DFT results

| Formula | Symmetry | Case | Functional | Remark | Result | observed |
|---|---|---|---|---|---|---|
| RbBrF6 | R-3m | - | PET-OMat-S (machine-learned potential) | - | frequency of the lowest Γ-point optical mode (negative values denote imaginary frequencies) -42.60 cm^-1 | - |
| Mg2Cd4S3Se3 | P3m1 | at 1.5 GPa | DFT-PBEsol | without LO-TO splitting | maximum zone-center phonon frequency (no LO-TO splitting) 371 cm^-1 | - |
| trigonal magnesium cadmium sulfide (MgCd2S3) | P-3m1 | - | DFT-PBEsol | - | low-frequency dielectric constant 24.0 | - |
| trigonal titanium tin sulfide (TiSnS4) | P3m1 | -1% biaxial strain in the (0001) plane | DFT (LDA) | - | strain energy 2.181 meV atom⁻¹; mean biaxial stress (tension positive) -1.789 GPa | - |
| trigonal SnSi2Ge3 | P3m1 | -0.5% biaxial strain in the (0001) plane | GFN1-xTB (tight binding) | - | cell volume per atom 24.3 Å^3/atom | - |
| monoclinic silver lead chloride (AgPbCl3) | Pm | - | DFT-r2SCAN | - | calculated bandgap energy 3.05 eV | - |
| monoclinic yttrium orthoniobate | P2/c | +2.4% uniaxial strain along [100], other dimensions held | revTPSS | - | calculated bandgap energy 3.59 eV | unstrained YNbO4 (monoclinic fergusonite, C2/c): band gap = 4.55 eV (powder, UV-vis diffuse reflectance) |
| Sr2GeO4 | P21/m | - | DFT-HSE06 | doubtful: it includes the strain energy of another functional's geometry | formation energy -2.56 eV per atom | - |
| rock-salt zirconium(IV) carbide | Fm-3m | +2% uniaxial strain along [111] | DFT-HSE06 | without LO-TO splitting | maximum zone-center phonon frequency (no LO-TO splitting) 416 cm^-1 | unstrained ZrC (Fm-3m): zone-centre TO phonon = 13 THz (zone-centre optical mode, TO and LO not distinguished) |
| inverse spinel dizinc stannate | Imma | - | PBE0 | - | calculated minimum direct energy gap 3.532 eV | - |
| rhombohedral yttrium palladium zinc oxide (Y2PdZnO6) | R-3 | - | MACE-MPA-0+D3(BJ) (machine-learned potential) | - | frequency of the lowest Γ-point optical mode (negative values denote imaginary frequencies) 73.92 cm^-1 | - |
| orthorhombic lanthanum diselenide | Immm | - | r2SCAN+SOC | - | formation energy -1.97 eV per atom | - |
| rhombohedral Sb2ScAlO6 | R3m | +2.25% shear strain between [1-100] and [0001] | rev-vdW-DF2 | - | calculated bandgap energy 3.22 eV | - |
| MgZn4Se5 | I-4m2 | - | PET-MAD-S 1.6 (machine-learned potential) | - | elastic stiffness coefficient c44 35.30 GPa; VRH Poisson's ratio 0.300; polycrystalline longitudinal sound velocity 4.401 km s⁻¹; shear sound speed (polycrystalline) 2.353 km s⁻¹; elastic Debye temperature θD 273.6 K | - |
| tetragonal Li-Cu compound Li5Cu3 | P4/mmm | - | DFT-PBEsol | - | mean density of states in a window of roughly ±0.2 eV centred on EF 0.378 states/eV per atom | - |
| rock-salt tantalum(IV) carbide | Fm-3m | +1.5% uniaxial strain along [110] | DFT-r2SCAN | doubtful | total EPC strength λ 1.026; electronic mean free path at room temperature 3.424 nm | unstrained TaC (Fm-3m): electron–phonon coupling constant = 0.62 |
| tetragonal silver mercury scandium selenide (AgHg2ScSe4) | I-42m | - | DFT-PBEsol | without LO-TO splitting | maximum zone-center phonon frequency (no LO-TO splitting) 263 cm^-1 | - |
| Zr2Zn2Sn | Cmmm | - | DFT-r2SCAN | - | mean density of states in a window of roughly ±0.2 eV centred on EF 0.452 states/eV per atom; direction-averaged ωp 3.103 eV; bulk resistivity × MFP, directional mean 22.39 10⁻¹⁶ Ω m² | - |
| chalcopyrite magnesium silicon nitride | - | - | DFT-HSE06 | - | calculated minimum direct energy gap 4.962 eV | MgSiN2 (Pna21): smallest direct gap = 6.35 eV (film, optical transmittance) |
| rhombohedral ordered Cd0.75Hg0.25Te | R3m | at 0.5 GPa | DFT-HSE06 | - | frequency of the lowest Γ-point optical mode (negative values denote imaginary frequencies) 21.48 cm^-1 | - |
| rhombohedral Te2Se | R3m | +2.4% biaxial strain in the (0001) plane | rev-vdW-DF2 | - | strain energy 6.974 meV atom⁻¹; mean biaxial stress (tension positive) 1.487 GPa | - |
| Sn3SeS5 | P3m1 | - | r2SCAN+D3(BJ) | - | me* 0.44 mₑ | - |
| hexagonal rubidium silver telluride (RbAgTe) | P63/mmc | - | SevenNet-l3i5 (machine-learned potential) | - | bulk modulus K 22 GPa | - |
| orthorhombic calcium zinc oxide (Ca3ZnO4) | Cmmm | -2.4% uniaxial strain along [001] | DFT-r2SCAN | - | lattice parameter a 6.573 angstrom; unit-cell parameter b 9.532 angstrom; unit cell dimension c 3.224 angstrom; theoretical density 4.103 g cm⁻³; avg. NN distance rNN 2.270 angstrom; shortest bond length from Zn to its first coordination sphere 2.207 angstrom | - |
| monoclinic Zn3MgSeTe2S | Pm | - | r2SCAN+rVV10 | - | cell volume per atom 25.4 Å^3/atom | - |
| monoclinic YHSeS | Pm | - | r2SCAN+rVV10 | - | cell volume per atom 22.8 Å^3/atom | - |
| CaTiB4 | P6/mmm | - | DFT-HSE06 | - | frequency of the lowest Γ-point optical mode (negative values denote imaginary frequencies) 217.6 cm^-1 | - |
| cubic RhAsSe | P213 | -0.75% biaxial strain in the (111) plane | DFT-r2SCAN | - | lattice parameter a 5.950 angstrom; theoretical density 8.096 g cm⁻³; avg. NN distance rNN 2.434 angstrom; shortest bond length from Se to its first coordination sphere 2.425 angstrom; largest Se–ligand distance in the first coordination shell 2.517 angstrom; out-of-plane strain ε⊥ for the (111) orientation 0.561 % | unstrained RhAsSe (pyrite-type derivative): density = 8.16 g/cm³ (298 K, X-ray density) |
| orthorhombic MgB2C2 | Pnnm | - | DFT-r2SCAN | - | cell volume per atom 9.2 Å^3/atom | - |
| cubic Hf-Ag-Cu compound HfAgCu4 | F-43m | - | r2SCAN+SOC | - | mean density of states in a window of roughly ±0.2 eV centred on EF 0.509 states/eV per atom | - |
| LiIrSe2 | R-3m | - | DFT (LDA) | - | cell volume per atom 17.6 Å^3/atom | - |
| chalcopyrite CuGaSe2 | I-42d | -1.6% uniaxial strain along [100] | CHGNet 0.3.0+D3(BJ) (machine-learned potential) | without LO-TO splitting | maximum zone-center phonon frequency (no LO-TO splitting) 200 cm^-1 | unstrained CuGaSe2 (chalcopyrite, I-42d): highest zone-centre phonon = 273 cm⁻¹ (single crystal, E mode, Raman) |